DFT results

formula	space group	case	functional	remark	result	expt.
stannite SnCdCu<sub>2</sub>Te<sub>4</sub>	-	-	GAM	-	atomic volume 33.4 Å³ per atom	-
W<sub>2</sub>Se<sub>3</sub>Te	P3m1, no. 156	+1.5% isotropic strain within the (0001) plane	LDA	-	atomic volume 21.2 Å³ per atom	-
VAlO<sub>4</sub>	Cmcm, no. 63	-	r2SCAN	doubtful	effective mass of electrons 2.40 m_e	-
PdFeOTe	P4/nmm	-1% uniaxial strain along [110]	PBEsol+SOC	-	total magnetic moment per atom 0.76 μB/atom	-
HfLuSbO<sub>6</sub>	P312, no. 149	cell parameters taken from LaHfSbO<sub>6</sub>	r2SCAN	-	static dielectric constant 31.4	-
stannite SnHgCu<sub>2</sub>Se<sub>4</sub>	-	under +1.5% shear between [001] and [110]	PBEsol	-	E<sub>strained</sub> − E<sub>unstrained</sub> 0.514 meV per atom; shearing stress 0.450 GPa	-
PtNi2Al	I-4m2	-	PBEsol+SOC	-	electronic density of states near the Fermi level (within about 0.2 eV) 1.182 states/eV per atom; largest on-site spin moment 0.126 μB; largest magnitude of the atomic orbital moment μ<sub>L</sub> 0.015 μB	-
IrBa<sub>2</sub>O<sub>4</sub>	I4/mmm, no. 139	under +3.6% shear between [100] and [001]	PBEsol	-	lowest optical-branch frequency at the BZ center (negative for an imaginary mode) 94.40 cm⁻¹	-
NaCl-type ScSe	-	-0.75% isotropic strain within the (110) plane	r2SCAN	-	D<sub>calc</sub> 5.103 g/cc; mean nearest-neighbor separation 2.710 Å; shortest Se nearest-neighbour distance 2.710 Å; maximum distance from Se to its first-shell neighbors 2.728 Å; lattice strain perpendicular to the (110) planes 0.591 %	-
Cd2HgZnTeSe2S	Pm	-	r2SCAN+D3(BJ)+SOC	-	atomic volume 27.3 Å³ per atom	-
GaO	Imm2	-	PBEsol	without LO-TO splitting	highest Γ-point phonon frequency 619 cm⁻¹	-
InAuPd<sub>4</sub>	P-1, no. 2	-	LAK	-	electronic density of states near the Fermi level (within about 0.4 eV) 0.468 states/eV per atom	-
InLuO<sub>3</sub>	Imma, no. 74	-	HSE06	-	calculated minimum direct energy gap 3.461 eV	-
Ga<sub>2</sub>S<sub>2</sub>Te	I4<sub>1</sub>md, no. 109	uniaxially strained by +3% along [100]	WC	-	calculated minimum direct energy gap 1.946 eV	-
ZnPdAu6	I4/mmm	-	r2SCAN	without LO-TO splitting	highest Γ-point phonon frequency 176 cm⁻¹	-
HfLi<sub>2</sub>O<sub>3</sub>	C2/m, no. 12	-	PBEsol	-	E<sub>form</sub> -2.80 eV/atom	HfLi2O3 (monoclinic, C2/c): formation enthalpy = -1774 kJ/mol (298 K)
ZnHgBeTe<sub>3</sub>	Imm2, no. 44	-	revPBE0	-	calculated minimum direct energy gap 2.260 eV	-
V2WMo	Fm-3m	at 3 GPa	LDA	without LO-TO splitting	highest Γ-point phonon frequency 304 cm⁻¹	-
NaCdIrH6	F-43m	at 5 GPa	LDA	-	lowest optical-branch frequency at the BZ center (negative for an imaginary mode) 95.00 cm⁻¹	-
Sc<sub>4</sub>Si<sub>3</sub>	I-43d, no. 220	-	PBEsol	-	E<sub>form</sub> -0.77 eV/atom	-
CuC<sub>2</sub>NH<sub>2</sub>Br	P-1, no. 2	+1.2% isotropic strain within the (010) plane	rVV10	-	atomic volume 13.7 Å³ per atom	unstrained CuC2NH2Br (P-1): volume = 13.89 Å³/atom (120 K, diffraction)
LuScB2O6	R-3	-1% uniaxial strain along [0001]	HSE06	without LO-TO splitting	highest Γ-point phonon frequency 1266 cm⁻¹	-
Sn<sub>3</sub>SiO<sub>8</sub>	C2/m, no. 12	-	PET-OMat-S (machine-learned potential)	-	atomic volume 11.3 Å³ per atom	-
In<sub>5</sub>PAs<sub>3</sub>Sb	Imm2, no. 44	-	PET-OMAD-S (machine-learned potential)	-	θ<sub>D</sub> from the mean sound velocity 227.0 K	-